Ge2SbBiSe5 [P3m1] was studied in hybrid DFT (HSE06), where its calculated smallest direct gap equals 0.570 eV.
The (001) surface of CaC2 [I4/mmm] (12.7-Å-thick slab) was studied in DFT (LDA), where its calculated smallest direct gap equals 1.440 eV.
Within DFT (LDA), the (11-20) surface of SrZn2N2 [P-3m1] (7.1 Å film) is found to have a calculated smallest direct gap of 0.336 eV. Measurements on bulk SrZn2N2 (P-3m1) find a band gap of 1.6 eV (powder).
Within PBE+rVV10L, the (001) surface of scheelite-type ZrSiO4 (8.0-Å-thick slab) is found to have a calculated smallest direct gap of 4.088 eV.
Within DFT (LDA), a sheet of InGaSe2 [R3m] (1-layer) is found to have a calculated smallest direct gap of 1.459 eV.
The (100) surface of CsLiTeO4 [I-4] (6.0 Å film) was studied in DFT-PBE, where its calculated smallest direct gap equals 3.049 eV.
O3-NaCoO2 [R-3m] was studied in DFT-PBE, where its calculated smallest direct gap equals 0.972 eV.
The (110) surface of zinc-blende CdSe [F-43m] (4.4 Å film) was studied in HSEsol, where its calculated smallest direct gap equals 2.738 eV. When bulk CdSe (sphalerite, F-43m) is measured, the band gap is 1.7 eV (300 K, direct).
The (10-11) surface of TiO2 [P3221] (3.9-Å-thick slab) was studied in r2SCAN+rVV10, where its calculated smallest direct gap equals 3.047 eV. When bulk TiO2 (anatase, I41/amd) is measured, the smallest direct gap is 3.5 eV.
Within PBE0@PBE, a (10-10) film of GaN (approx. thickness 8 Å, Al instead of the outermost Ga) is found to have a calculated smallest direct gap of 3.804 eV.
A (110) film of Si2N2O (about 9 Å thick, with Sb for the outermost N) was studied in HSE06@PBE, where its calculated smallest direct gap equals 2.428 eV.
A sheet of Ga2SeS [P3m1] (thickness of 3 layers) was studied in PBE+D3(BJ), where its calculated smallest direct gap equals 1.388 eV.